Simulation summary

GeO2 (Pnma) was studied in DFT-HSE06, where its computed min. direct gap equals 4.488 eV. As measured, GeO2 (rutile, P42/mnm) has a band gap of 4.68 eV (10 K, optical absorption).
chromous oxide (P42/mmc) (under biaxial strain of -1.6% in the (001) plane) was studied in DFT-r2SCAN, where its computed band gap equals 1.49 eV.
AsCdI (P21/m) was studied in HSE06+D3(BJ), where its computed band gap equals 0.00 eV.
Zn7S2Se2Te3 (R3m) was studied in PET-OMat-S+D3(BJ) (machine-learned potential), where its E_f equals -0.55 eV per atom.
carbon bisulfide (P42/mnm) (2 GPa) was studied in r2SCAN+rVV10, where its V/N equals 22.0 A^3/atom.
Within DFT-PBEsol, AcMnO6Te (P-31m) (remark: not the ground state) is found to have an E_f of -1.95 eV per atom.
Within r2SCAN+D3(BJ), ordered Sc3Mg0.5Zn0.5O (Fm-3m) (under biaxial strain of +0.8% in the (110) plane) is found to have a V/N of 17.1 A^3/atom.
Within rMS-RPBEl, IrCo3 (Pm-3m) (remark: doubtful) is found to have a density of states within about 0.2 eV of the Fermi energy of 0.871 states/eV per atom and a spin polarization around the Fermi energy of -36.53 %.
C6Si3Ta2Ti (P3m1) (under biaxial strain of +1% in the (11-20) plane) was studied in DFT-PBEsol (remark: doubtful: the average over energy may be far from the value at the Fermi level itself, and can even change the other way), where its density of states within about 0.4 eV of the Fermi energy equals 0.314 states/eV per atom.
Within MACE-MPA-0 (machine-learned potential), LiSc2BiO6 (R3) (R3 order with 12% unlike pairs) is found to have a Debye temperature from elastic constants of 386.3 K.
Within MACE-MPA-0 (machine-learned potential), Al2GaMg (I-4m2) is found to have an elastic tensor component C44 of 17.66 GPa, a Poisson's ratio (Voigt–Reuss–Hill average) of 0.351, a longitudinal acoustic velocity (polycrystalline average) of 4.946 km s⁻¹, a vt (polycrystal) of 2.371 km s⁻¹ and a Debye temperature from elastic constants of 303.6 K.
Al5PbRu6 (Cmmm) was studied in PET-MAD-S 1.6 (machine-learned potential), where its Hill shear modulus equals 100.4 GPa, its Young's modulus (Voigt–Reuss–Hill average) equals 257.4 GPa, its Poisson's ratio (Voigt–Reuss–Hill average) equals 0.282, its longitudinal acoustic velocity (polycrystalline average) equals 5.953 km s⁻¹, its vt (polycrystal) equals 3.281 km s⁻¹ and its Debye temperature from elastic constants equals 450.9 K.
Within optB88-vdW, AsSb2Te2 (C2/m) is found to have a density of states within about 0.2 eV of the Fermi energy of 0.199 states/eV per atom.
ordered GaTe0.5Se0.5 (P-3m1) (8 GPa) was studied in rev-vdW-DF2, where its V/N equals 23.5 A^3/atom.
Within DFT-HSE06, Hf3In2 (R-3m) (2 GPa) is found to have a density of states within about 0.2 eV of the Fermi energy of 0.612 states/eV per atom.
Within DFT-r2SCAN, calcium fluosilicate (R-3) (remark: doubtful: it relaxed to a cell whose proportions differ from the given one's by over 8%) is found to have a direction-averaged hole mass mh (harmonic mean) of 8.472 m_0.